InAgZr2 (space group I4/mmm), Mg substitutional on In, site fraction 1/8 by DFT (PBEsol) -> average DOS within approximately ±0.4 eV of the Fermi level 0.935 states/eV per atom
Bi2Sr2O2Se3 (space group C2/m), (010)-oriented surface, 8.1 Å thick film by PET-OMAD-S (machine-learned potential) -> surface formation energy 0.56 J/m²
AlZn3Sc2 (space group P63/mmc), (10-10)-oriented surface, 13.6 Å thick film by r2SCAN meta-GGA -> theoretical band-gap energy 0.00 eV
B3 lithium chloride by DFT-LDA -> volume per atom 19.1 Å3/atom [lab value: LiCl (Fm-3m): volume 17.00 Å³/atom (diffraction)]